Calculated properties

crystal; symmetry; case; theory; result; measured
CuS; Fm-3m; -; DFT (LDA); formation energy per atom -0.24 eV per atom; CuS (P63/mmc): formation enthalpy = -54 kJ/mol (298 K, thermochemical tables)
hexagonal TaWSi2; P-6m2, #187; -; DFT-PBEsol; volume per atom 15.2 Å³/atom; -
rock-salt VN; Fm-3m; -; DFT-PBE; volume per atom 8.8 Å³/atom; volume = 8.77 Å³/atom (diffraction)
cubic Pd2LiSb; Fm-3m, #225; -; rev-vdW-DF2; bulk modulus B0 104 GPa; -
orthorhombic NiCo3Si8; Pmmm, #47; +3% uniaxial strain along [001]; DFT-PBEsol; density of states within about 0.4 eV of the Fermi energy 0.280 states/eV per atom; -
monoclinic Sb4S3Se3; Pm, #6; -; r2SCAN+D3(BJ); effective mass of electrons 0.39 mₑ; -
tetragonal RuWO4; P-42_1m, #113; +1% biaxial strain in the (001) plane; PET-OMat-S (machine-learned potential); "elastic strain energy 2.911 meV atom⁻¹; average in-plane stress (σxx + σyy)/2 (tensile > 0) 4.014 GPa"; -
trigonal Al2W3Hf3C4; P3m1, #156; -; PET-OMat-S (machine-learned potential); bulk modulus B0 198 GPa; -